DFT results

Measurements on RbBr (Fm-3m) find a static permittivity of 4.8. At the r2SCAN0 level, rock salt RbBr [Fm-3m, cubic] shows a static dielectric constant of 4.7.
Experimentally, BaGa2Si2O8 (phase not stated) has a static permittivity of 7.6 (ceramic, at microwave frequency). At the revPBE+D3 level, BaGa2Si2O8 [C2/c, monoclinic] shows a static dielectric constant of 8.6.
Experimentally, Ba3V4O13 (C2/c) has a static permittivity of 9.6 (polycrystal, microwave dielectric measurement). At the r2SCAN level, Ba3V4O13 [C2/c, monoclinic] shows a static dielectric constant of 9.7.
Measurements on (NH4)6Sb4(SO4)3F12 (P3) find a static permittivity of 7.6 (single crystal, along a, independent of temperature). At the PBE level, (NH4)6Sb4(SO4)3F12 [P3, trigonal] (remark: it relaxed far from the starting structure) shows a static dielectric constant of 10.2.
In the lab, Nd2Ti2O7 (P21) shows a static permittivity of 36 (ceramic, at 9.1 GHz). According to PBEsol, layered perovskite Nd2Ti2O7 has a static dielectric constant of 37.4.
According to HSEsol, BeTe [F-43m, cubic] has a static dielectric constant of 8.0.
As measured, MgAl2O4 (Fd-3m) has a static permittivity of 8.4 (spinel). According to RPBE, MgAl2O4 spinel [Fd-3m] has a static dielectric constant of 8.9.
Measurements on LiNbO3 (R3c) find a static permittivity of 28 (single crystal, 298 K, component along modulating field). According to LDA, ferroelectric LiNbO3 has a static dielectric constant of 39.5.